Simulation summary

Crystal	Space group	System	Theory	Remark	Result	lab value
ScBiSeTe2	R-3m	-	r2SCAN+D3(BJ)	-	formation energy from the elements -0.93 eV atom⁻¹	-
Pb2AlNbO6	Fm-3m	-	PBEsol	-	lowest optical phonon frequency at Γ (imaginary shown as negative) 18.31 1/cm; mean high-frequency relative permittivity 6.873; n∞ (orientational average) 2.622; Δn (ne − no) 0.000	-
Ag3Mn3VS8	R-3m	+1.5% (0001) biaxial strain	PBEsol	-	a-axis length 6.863 Å; cell parameter along the c axis 18.92 Å; density 5.136 g/cm^3; ⟨dNN⟩ 2.447 Å; minimum first-shell coordination distance d_min of V 2.388 Å; distance from vanadium to the furthest atom in its first coordination sphere 2.388 Å	-
hafnium germanate	Cmmm	-1.2% (100) biaxial strain	HSE06	-	a-axis length 6.513 Å; lattice constant b 6.535 Å; cell parameter along the c axis 3.003 Å; density 8.188 g/cm^3; ⟨dNN⟩ 1.922 Å; minimum first-shell coordination distance d_min of O 1.885 Å	-
MgWN2	P63/mmc	-1% (0001) biaxial strain	PBEsol	-	V/N 9.5 Å^3/atom	-
MgSc2N	P63/mmc	-	PBEsol	-	formation energy from the elements -1.06 eV atom⁻¹	-
ordered Ga0.8Al0.2P	I-4m2	under an applied pressure of 6 GPa	PBEsol	-	onset of the high-absorption region (α ≥ 10/μm) 2.972 eV; reflectivity R(λ = 589 nm) 32.19 %; refractive index n (λ = 589 nm) 3.622; absorption index k at 589 nm 0.021; absorption index k at 193 nm 3.040	-
ordered MgAl1.5Ga0.5Te4	C2	-	HSE06	-	calculated band gap 2.45 eV	-
Si2C3	Imma	+0.8% (010) biaxial strain	r2SCAN+D3(BJ)-ATM	-	calculated band gap 0.00 eV	-
magnesium sulfide	P63mc	-	PBEsol	without LO-TO splitting	ω_max(Γ) 411 1/cm	MgS (Fm-3m): highest zone-centre phonon = 240 cm⁻¹ (infrared spectroscopy)
GeHfO3	R3m	-	HSE06	-	B0 134 GPa	-
MnCoSi	Cm	-	PBEsol	not the ground state; doubtful	density 7.412 g/cm^3; ⟨dNN⟩ 2.359 Å; a-axis length 6.766 Å; lattice constant b 3.904 Å; cell parameter along the c axis 4.816 Å; β (conventional cell) 90.28 °	-
TaPd6Zn	P4/mmm	at 6 GPa	HSE06	doubtful	electronic DOS in a window of about ±0.2 eV centered on the Fermi energy 0.220 states/eV per atom	-
fcc Ar	Fm-3m	at 4.5 GPa	HSE06+D3	-	a-axis length 4.738 Å; density 2.494 g/cm^3; ⟨dNN⟩ 3.350 Å; minimum first-shell coordination distance d_min of Ar 3.350 Å; distance from argon to the furthest atom in its first coordination sphere 3.350 Å; volumetric strain -37.65 %	Ar (fcc, Fm-3m) at ambient pressure: a = 5.31 Å (lower-temperature entry of two), density = 1.77 g/cm³
Co2NiCu	P21/m	-	PBEsol+DMFT	-	largest screened d-shell local moment in the paramagnetic phase 0.983 Bohr magnetons; largest instantaneous d-shell moment m_inst 1.636 Bohr magnetons; ratio of the quasiparticle effective mass to the band mass 2.414	-
Cu4InSn2Sb	Pmm2	-	r²SCAN	-	density 8.303 g/cm^3; ⟨dNN⟩ 2.579 Å; a-axis length 3.819 Å; lattice constant b 4.069 Å; cell parameter along the c axis 9.373 Å; ⟨dNN⟩ (Cu site, 9-fold coordination) 2.734 Å	-